With PBE+D4, we obtain for antimony(III) telluride (Sb2Te3) (space group R-3m, #166) (P = 6 GPa) (remark: without LO-TO splitting) a highest phonon wavenumber at q = 0 (without LO–TO splitting) of 183 cm^-1. When Sb2Te3 (rhombohedral, R-3m) at ambient pressure is measured, the highest zone-centre phonon is 165 cm⁻¹ (Raman spectroscopy).